First-principles data

a calculation of effective masses (r²SCAN on HSE06's structure, without spin-orbit coupling) predicts that PbLa2Se4 (space group I-42d) has an effective hole mass mh* along the direction of smallest mass of 1.17 mₑ, a hole effective mass in the heaviest direction of 5.88 mₑ, an energy separation to the next band at the valence band maximum of 0.17 eV, a smallest splitting between the lowest and next conduction bands near the conduction band minimum of 0.39 eV, a smallest energy separation to the next band among states near the valence band maximum of 0.00 eV and a magnitude of the exchange splitting of the conduction band edge of 0.00 eV.
DFT-r2SCAN gives KVW2O9 (space group Cmm2) an electronic contribution to the dielectric constant of 5.10, a lowest optical phonon frequency at Γ of -58 cm^-1 and a maximum phonon frequency ω_max at Γ (with NAC) of 1030 cm^-1.
r²SCAN+rVV10 predicts that AgNbS2 (space group R-3m) has an average volume per atom of 18 Å³/atom.
DFT-r2SCAN predicts that VReO6 (space group P1) has an E_form of -2.0 eV per atom.
DFT-r2SCAN predicts that Ge2O3S (space group C2) has a magnetic moment of 0.0 μB/atom.
DFT-HSE06 predicts that niobium trisulfide-I (space group P-1) has a computed band gap Eg of 1.0 eV. In experiments on it, the band gap is 1.0 eV (photoconduction edge).
r²SCAN+rVV10 gives half-Heusler ScNiBi a density ρ of 8.78 g/cm3, a formation energy with respect to competing phases of -143 meV/atom and an energy of cohesion of 4.60 eV per atom.
DFT-HSE06 gives RhTeI (space group C2/m) a computed smallest direct gap of 1.32 eV.
r²SCAN+rVV10 gives ThPSe (space group P4/nmm) a magnetic moment of 0.0 μB/atom.
r²SCAN+rVV10 gives KPt2Se3 (space group R-3m) a magnetic moment of 0.0 μB/atom.
DFT-r2SCAN gives Ca2MgPd2 (space group Immm) a density ρ of 4.65 g/cm3, a formation energy with respect to competing phases of -12 meV/atom, an energy of cohesion of 3.47 eV per atom and a D(EF) of 0.41 per eV per atom.
HSE06+D3 gives BaCuScTe3 (space group Cmcm) a computed smallest direct gap of 1.18 eV, a density ρ of 6.35 g/cm3 and a formation energy with respect to competing phases of -32 meV/atom.
derived from HSE06 and from r²SCAN's bands fitted to HSE06's (with spin-orbit coupling) predicts that zinc-blende GaAs (space group F-43m) (temperature: 300, bands: hse06, carriers: electrons, doping: 19) has a computed band gap including spin-orbit coupling of 1.20 eV. Experiment gives it a band gap of 1.4 eV (zincblende).
DFT-HSE06 predicts that K2LiCuTe2 (space group P-4m2) has a computed smallest direct gap of 2.23 eV.
r²SCAN+rVV10 gives LiAgCl2 (space group P4/mmm) a min. optical phonon freq. of 46 cm^-1, an ω_min of the polar optical modes of 46 cm^-1 and a width of the range with a negative dielectric constant within the 30–330 cm⁻¹ window of 112 cm^-1.
r²SCAN+rVV10 gives Pb2GeS4 (space group P21) an average volume per atom of 25 Å³/atom. Measurements on Pb2GeS4 (P21/c) find a volume of 25.22 Å³/atom (diffraction).
DFT-r2SCAN gives huntite-type LuAl3(BO3)4 an average volume per atom of 9 Å³/atom.
r²SCAN+U gives inverse trirutile Cr2WO6 (space group P42/mnm) a magnetic moment of 0.0 μB/atom.
DD-r²SCANH with spin-orbit coupling gives CaTeO3 (space group P21/c) a computed band gap Eg of 5.4 eV.
phonons alone in PBEsol, at 300 K gives Sr2As (space group I4/mmm) an electron mean free path at 300 K of 8.4 nm.
r²SCAN+rVV10 predicts that β-SnSe (space group Cmcm) has a density ρ of 6.21 g/cm3, a formation energy with respect to competing phases of 20 meV/atom and an energy of cohesion of 3.54 eV per atom. Measurements on SnSe (Pnma) find a density of 6.179 g/cm³ (273 K) and a cohesive energy of 619 kJ/mol (heats of formation).
DFT-r2SCAN gives RbCaI3 (space group Pnma) (temperature: 300) a ratio of maximum to minimum directional lattice thermal conductivity at 300 K from the Boltzmann transport equation with the r2SCAN functional of 1.28, a r2SCAN BTE coherent share of κ_lat at 300 K of 35 % and a τ_4ph⁻¹/τ_tot⁻¹ for heat-carrying modes (r2SCAN-BTE, T = 300 K) of 25 %.
DFT-PBEsol predicts that NaPdH (space group P4/mmm) has an average volume per atom of 14 Å³/atom.
r²SCAN+rVV10 gives YbBi2 (space group I4/mmm) (remark: the magnetic order is undecided) a magnetic moment of 0.0 μB/atom.
DFT-HSE06 predicts that BaSbO3 (space group R-3) has a computed smallest direct gap of 2.72 eV. Experiment gives BaSbO3 (breathing-distorted cubic perovskite, Fm-3m) a smallest direct gap of 2.54 eV (powder, 300 K, diffuse reflectance spectroscopy).
PBEsol with the coupling to phonons gives PtPo2 (space group P-3m1) a linear specific heat coefficient of 4.46 mJ/(mol K²).
DFT-r2SCAN gives ZnSiP2 (zinc silicon phosphide) (space group Pna21) a magnetic moment of 0.0 μB/atom.
DFT-r2SCAN predicts that KZnAlN2 (space group P3m1) has an E_form of -0.6 eV per atom.
DFT-PBEsol predicts that Bi2CdS4 (space group Fd-3m) (remark: without LO-TO splitting) has a top zone-centre optical mode of 315 cm^-1.
anisotropic Eliashberg theory in PBEsol, with spin-orbit coupling predicts that TiReTc2 (space group Fm-3m) has a superconducting transition temperature from anisotropic Eliashberg theory including spin-orbit coupling of 8.9 K.
DFT-r2SCAN predicts that LiPd (space group Fd-3m) has an average volume per atom of 14 Å³/atom. Experimentally, LiPd (P-6m2) has a volume of 13.76 Å³/atom (diffraction).
r²SCAN+rVV10 predicts that TaOI2 (space group Pmma) has an average volume per atom of 27 Å³/atom. In the lab, TaOI2 (C2/m) shows a volume of 26.61 Å³/atom (293 K, diffraction).